Computed values

According to r2SCAN, anti-NiAs-type niobium mononitride ((0001)-plane biaxial strain: -1%) has a computed energy band gap of 0.0 eV. Experiment gives unstrained NbN (Fm-3m) a band gap of 0 eV (a metal, no gap).
At the revPBE level, Ti2TaWN2 (P4mm) shows a computed energy band gap of 0.0 eV.
At the LDA level, LiNbO2 (P63/mmc) (+1.5% biaxial strain in the (0001) plane) shows a computed energy band gap of 1.6 eV.
According to HSE06@PBE, wulfenite (PbMoO4) (I41/a) (on the lattice of BaMoO4) has a computed energy band gap of 4.4 eV.
According to LAK, ordered In0.5Sc0.5N (R3m, #160) has a computed energy band gap of 2.0 eV.
According to HSE06, hexagonal trisodium phosphide (P6_3/mmc, #194) has a computed energy band gap of 1.1 eV.
At the PBEsol level, KMgH3 (Pm-3m) (-2.25% uniaxial strain along [111]) shows a computed energy band gap of 2.4 eV.
According to vdW-DF, NbW (Cmme, #67) has a computed energy band gap of 0.0 eV.